[optB88-vdW] W2S3Se, nanosheet, +1% in-plane uniaxial strain perpendicular to the shortest lattice vector (remark: doubtful): electron affinity χ = 3.7 eV
[rev-vdW-DF2] Zr5Se6Te4 in P3m1: crystallographic density Dx = 5.906 g/cc, average nearest-neighbor distance = 2.765 angstrom, a-axis length = 3.822 angstrom, unit-cell edge length c = 32.01 angstrom, avg. NN distance at the Zr site (6 neighbors) = 2.781 angstrom
[optB88-vdW] Al6AsP2Sb3 in Cm, +1.6% uniaxial strain along [001], other dimensions held (remark: doubtful: it includes the strain energy of another functional's geometry): energy difference ΔE with respect to the unstrained lattice = 2.182 meV per atom
[LDA] RbAlO2 in Fd-3m, +3% biaxial strain in the (110) plane: calculated energy band gap = 2.8 eV
[PBEsol] Co2PdNiGe4 in Pm, ε_biax = -0.75% in the (001) plane: a-axis length = 5.357 angstrom, b = 3.335 angstrom, unit-cell edge length c = 6.038 angstrom, crystallographic density Dx = 8.830 g/cc, average nearest-neighbor distance = 2.339 angstrom, minimum first-shell distance around Co = 2.266 angstrom
[PBEsol] rock-salt KCl in Fm-3m (remark: without LO-TO splitting): highest-frequency Γ mode without LO–TO splitting = 135 cm⁻¹ [measured: highest zone-centre phonon = 145.4 cm⁻¹]
[HSE06@PBE] PbSnO2 in R3m, ε_biax = +1.5% in the (0001) plane: calculated energy band gap = 1.7 eV
[PBEsol] Pt4AlTlP3I3 in P3m1: calculated energy band gap = 0.0 eV
[PBE] rock-salt ZnO in Fm-3m: a-axis length = 4.338 angstrom, crystallographic density Dx = 6.620 g/cc, average nearest-neighbor distance = 2.169 angstrom, minimum first-shell distance around Zn = 2.169 angstrom, longest center-to-vertex distance in the Zn coordination polyhedron = 2.169 angstrom [measured: a = 4.28 Å (NaCl type), density = 6.91 g/cm³ (rock salt)]
[rigid-ion Morse (force field)] Mg2TiSn3O10 in Cm, +1.5% biaxial strain in the (001) plane: energy difference ΔE with respect to the unstrained lattice = 5.727 meV per atom, average in-plane stress (tensile positive) = 4.713 GPa
[r2SCAN] Mg2Cu in Fddd, -1% uniaxial strain along [010]: a-axis length = 5.227 angstrom, b = 8.859 angstrom, unit-cell edge length c = 18.22 angstrom, crystallographic density Dx = 3.531 g/cc, average nearest-neighbor distance = 2.650 angstrom, minimum first-shell distance around Mg = 2.673 angstrom [measured: Mg2Cu (oF48, Fddd): a = 9.07 Å (on the paper's own axes)]
[r2SCAN] ZrTi3Si8 in Amm2, +1.6% [010] uniaxial strain: DOS within ~0.4 eV of EF = 0.275 states/eV per atom, energy difference ΔE with respect to the unstrained lattice = 2.593 meV per atom, uniaxial tensile stress (negative in compression) = 3.653 GPa
[SevenNet-l3i5 (machine-learned potential)] MgZn4Te5 in R3m: cell volume per atom = 31 Å³/atom
[PBE] Sc2H3P3O9 in P63/m (remark: without LO-TO splitting): highest-frequency Γ mode without LO–TO splitting = 2424 cm⁻¹
[SevenNet-l3i5 (machine-learned potential)] SiSbAsO7 in P63, at 5 GPa: cell volume per atom = 13 Å³/atom
[PET-OMat-S (machine-learned potential)] NaAg2BN2 in I4/mmm: formation energy per atom = 0.1 eV atom⁻¹
[PBE] W2SSe3, nanosheet: electron effective mass = 0.36 m_0
[PBE] Cu2InGaO4 in P-6m2: VRH shear modulus G = 41.73 GPa, Hill-averaged Young's modulus = 113.1 GPa, C11 = 170.0 GPa, C12 = 79.36 GPa, C13 = 95.53 GPa
[optB88-vdW] Te2MoO9 in Cmmm, at 5 GPa: calculated energy band gap = 0.4 eV
[LDA] ZnSiN2 in R3m: cell volume per atom = 10 Å³/atom
[r2SCAN+SOC] InAlC in F-43m: frequency of the lowest Γ-point optical mode (negative values denote imaginary frequencies) = -120.0 cm⁻¹
[LDA] MgZnO2 in R-3m: VRH shear modulus G = 106.2 GPa, Hill-averaged Young's modulus = 267.7 GPa, energy difference ΔE with respect to the Pmc21 phase = -80.16 meV per atom
[r2SCAN] LaAsP2 in C2/m, ε_biax = -1.5% in the (010) plane: DOS within ~0.2 eV of EF = 0.382 states/eV per atom, energy difference ΔE with respect to the unstrained lattice = 3.979 meV per atom, average in-plane stress (tensile positive) = -2.050 GPa
[PBEsol] ScAl2GaO6 in R3, sheared by +2.25% between the [1-100] and [0001] axes: calculated energy band gap = 4.4 eV
[PBEsol] WPO5 in Pnma: cell volume per atom = 14 Å³/atom [measured: WPO5 (Pna21): volume = 13.67 Å³/atom (diffraction)]
[PBEsol] TiMo3C4 in C2/m: DOS within ~0.2 eV of EF = 0.438 states/eV per atom
[HSE06] GaTe, sheet, +2% uniaxial strain in its plane, at right angles to a shortest lattice vector: calculated energy band gap = 2.1 eV
[PBE] HfTiSi4 in Amm2: DOS within ~0.2 eV of EF = 0.229 states/eV per atom
[r2SCAN] Sr3Zr2O7 in I4/mmm: formation energy per atom = -3.5 eV atom⁻¹
[PET-OMat-S (machine-learned potential)] MgCdSnGeO6 in R3, ε_biax = +1.5% in the (0001) plane: energy difference ΔE with respect to the unstrained lattice = 5.234 meV per atom, average in-plane stress (tensile positive) = 4.840 GPa
[PBEsol] RuNi3Si4 in Pm: crystallographic density Dx = 6.620 g/cc, average nearest-neighbor distance = 2.301 angstrom, a-axis length = 5.400 angstrom, b = 3.035 angstrom, unit-cell edge length c = 5.961 angstrom, cell angle beta (conventional cell) = 90.15 degrees
[WC] Bi2Se3, nanosheet: electron affinity χ = 5.1 eV